{"formula": "(010)-oriented Ag1 Sr2 surface", "sg": "C2/m, #12", "case": "8.6 Å slab", "xc": "HSE06", "calculated E_gap [eV]": 0.00}
{"formula": "(001)-oriented B1 Cr1 Zr1 surface", "sg": "P4/nmm, #129", "case": "20.1 Å slab", "xc": "HSE06", "calculated E_gap [eV]": 0.00}
{"formula": "lithium azide (LiN3)", "case": "(010) surface, 8.2 Å slab", "xc": "HSE06", "calculated E_gap [eV]": 5.14}
{"formula": "Ag1 Ba1 Pd1 Zn2", "sg": "F222, #22", "xc": "HISS", "calculated E_gap [eV]": 0.00}
{"formula": "MoPt3Pd3", "sg": "P63/m", "case": "(0001) surface, 4.5 Å film", "xc": "optB88-vdW", "calculated E_gap [eV]": 0.00}
{"formula": "(100)-oriented Ga2 V3 surface", "sg": "P4/mbm, #127", "case": "6.5 Å slab", "xc": "HISS", "calculated E_gap [eV]": 0.00}
{"formula": "Sr2NiPt3Si4", "sg": "P-4m2", "xc": "HSE06", "calculated E_gap [eV]": 0.00}
{"formula": "Mo2 S10 Ta2 W1", "sg": "Cm, #8", "case": "sheet, 2-layer-thick film", "xc": "HISS", "calculated E_gap [eV]": 0.00}
{"formula": "Ca2SnSe4", "sg": "Pbam", "case": "(010) surface, 5.8 Å film", "xc": "PBEsol", "calculated E_gap [eV]": 0.97}
{"formula": "Os1 Sb1 Te1", "sg": "P21/c, #14", "xc": "HSE06", "calculated E_gap [eV]": 1.42}
{"formula": "Cu1 P1 S3", "sg": "C2/m, #12", "xc": "BEEF-vdW", "calculated E_gap [eV]": 0.82, "lab value": "Cu1 P1 S3 (P42/mnm): band gap = 2.2 eV (298 K, UV-vis diffuse reflectance)"}
{"formula": "(101)-oriented Fe8 Si1 surface", "sg": "I4/mmm, #139", "case": "9.3 Å slab", "xc": "HSE06", "calculated E_gap [eV]": 0.00}
{"formula": "Mo2 Nb1", "sg": "I4/mmm, #139", "xc": "HISS", "calculated E_gap [eV]": 0.00}
{"formula": "Sb2 Zn1 Zr6", "sg": "P-62m, #189", "xc": "r²SCAN", "calculated E_gap [eV]": 0.00}
{"formula": "Ba3 Sn4 Zn2", "sg": "C2/m, #12", "xc": "HSE06", "calculated E_gap [eV]": 0.00}
{"formula": "(010)-oriented Mn2 Se4 Ti1 surface", "sg": "Cm, #8", "case": "5.2 Å slab", "xc": "PBEsol+DMFT", "calculated E_gap [eV]": 0.00}
{"formula": "Sc3Zr", "sg": "P4/mmm", "case": "(110) surface, 11.3 Å film", "xc": "HSEsol", "calculated E_gap [eV]": 0.00}
{"formula": "(110)-oriented zinc blende BePo surface", "sg": "F-43m, #216", "case": "6.2 Å slab", "xc": "HSE06", "calculated E_gap [eV]": 1.52}
{"formula": "Ba1 Cd2 Cs2 Te4", "sg": "C2/m, #12", "xc": "HSE12", "calculated E_gap [eV]": 2.50}
{"formula": "Ag1 Cl6 Cs1 Ru1", "sg": "P312, #149", "xc": "HSE06", "remark": "doubtful: the cells may be in different spin or electronic states, so their differences needn't come from the stated change", "calculated E_gap [eV]": 0.34}
{"formula": "RhCo", "sg": "P4mm", "case": "(110) surface, 5.5 Å film", "xc": "HSE06", "calculated E_gap [eV]": 0.00}
{"formula": "Ba1 Be2 N2", "sg": "I4/mcm, #140", "xc": "PBEsol", "calculated E_gap [eV]": 1.24}
{"formula": "KScSe2", "sg": "R3m", "case": "(11-20) surface, 5.9 Å film", "xc": "HSE12s", "calculated E_gap [eV]": 2.38}
{"formula": "Ta2NbAsP2", "sg": "Amm2", "case": "(010) surface, 10.0 Å film", "xc": "vdW-DF2", "calculated E_gap [eV]": 0.00}